Calculations on PbZn5S6 [P3m1, trigonal] with MS2 (remark: doubtful: it includes the strain energy of another functional's geometry) yield an E_f of -0.69 eV/atom.
Calculations on LaAlO3 [P3m1] with PBE yield a computed E_g (direct) of 2.681 eV. In experiments on LaAlO3 (R-3c), the band gap is 5.6 eV (single crystal, optical measurement).
Calculations on B3 AlAs (-1.5% uniaxial strain along [111]) with WC yield a directional harmonic mean hole mass ⟨1/m_h*⟩⁻¹ of 0.234 m0.
With PBE0, we obtain for zinc-blende GaP [F-43m, cubic] a computed E_g (direct) of 3.089 eV. Experimentally, GaP (F-43m) has a smallest direct gap of 2.78 eV (E0 end point of the alloy series).
Calculations on Zr2Ta [P3m1, trigonal] with LDA yield an E_f of 0.13 eV/atom.
With PBEsol, we obtain for MnCoAs [P4/nmm] (+1% biaxial strain in the (001) plane) a largest on-site spin moment of 2.974 μ_B, a ΔE vs. the undeformed cell of 2.078 meV/atom and an average in-plane stress (tensile positive) of 2.687 GPa.
Calculations on WMoSe4 [P-6m2, hexagonal] (+1.6% biaxial strain in the (0001) plane) with PBE+D3(BJ) (remark: without LO-TO splitting) yield a highest Γ-point phonon frequency of 344 cm^-1.
Calculations on Y2O3 [P-4m2, tetragonal] with r2SCAN yield a computed energy gap of 2.08 eV. Measurements on Y2O3 (cubic, Ia-3) find a band gap of 5.6 eV.
Calculations on LuAgS2 [I4_1/amd, tetragonal] (-1.6% biaxial strain in the (100) plane) with PBEsol (remark: without LO-TO splitting) yield a highest Γ-point phonon frequency of 321 cm^-1.
Calculations on TiVO4 [P-42_1m, tetragonal] (-1% uniaxial strain along [001]) with PBEsol yield an average transverse strain of 0.310 %.
Calculations on Ru2Ni [P63/mmc] with SevenNet-l3i5 (machine-learned potential) yield a minimum optical phonon frequency ω_min at the Γ point (imaginary modes negative) of 52.45 cm^-1.
Calculations on YSc2InN4 [Pmm2, orthorhombic] with rSCAN yield an electron effective mass m* of 0.31 m0.
Calculations on Ruddlesden-Popper Ba3Zr2S7 [I4/mmm, tetragonal] with PBEsol yield an electron effective mass m* of 0.23 m0.
With PBEsol, we obtain for MgCdZnO3 [Cm] (+3% uniaxial strain along [001]) a longest O–X distance (X = first-shell neighbor) of 2.205 Å and an average transverse strain of -1.295 %.
Calculations on Cd2SeTe [P-6m2] (at 6 GPa) with PBE yield a density of states within about 0.2 eV of the Fermi energy of 0.152 states/eV per atom and a mean carrier speed at the Fermi energy of 4.210 10⁵ m/s.
Calculations on Ga2B2N3P [Pmm2] with rev-vdW-DF2 yield a volume per atom of 13.6 Å^3/atom.
With SevenNet-l3i5 (machine-learned potential), we obtain for cubic RuSe2 a volume per atom of 18.1 Å^3/atom. In the lab, RuSe2 (Pa-3) shows a volume of 17.42 Å³/atom (diffraction).
With PBE, we obtain for Pt2CoNiSi4 [Pm, monoclinic] (on the lattice of Pt2PdNiSi4) a computed energy gap of 0.00 eV.
With PBEsol, we obtain for TiPdAgSi [F-43m, cubic] a volume per atom of 14.8 Å^3/atom.
With r2SCAN, we obtain for NbMoCN [R3m] (-3% biaxial strain in the (0001) plane) a density of states within about 0.2 eV of the Fermi energy of 0.337 states/eV per atom and a mean carrier speed at the Fermi energy of 5.777 10⁵ m/s.
With PET-OMat-S+D3(BJ) (machine-learned potential), we obtain for ZnTiO3 [Pna2_1, orthorhombic] (-1.5% biaxial strain in the (001) plane) a volume per atom of 10.0 Å^3/atom.
With PBEsol, we obtain for W3MoO12 [P4/mmm] (-0.5% biaxial strain in the (001) plane) an out-of-plane strain normal to (001) of 0.073 %.
With vdW-DF, we obtain for CrMnP2S6 [C2, monoclinic] a magnetization M of 0.80 μ_B/atom.
With PBE+D3(BJ), we obtain for AlB5As6 [Amm2, orthorhombic] a density ρ of 3.964 g cm⁻³, a mean nearest-neighbour (NN) spacing of 1.979 Å, a cell parameter a of 7.025 Å, a b lattice parameter of 3.451 Å, a lattice constant c of 18.33 Å and an average distance from the As site to its first coordination shell of 1.977 Å.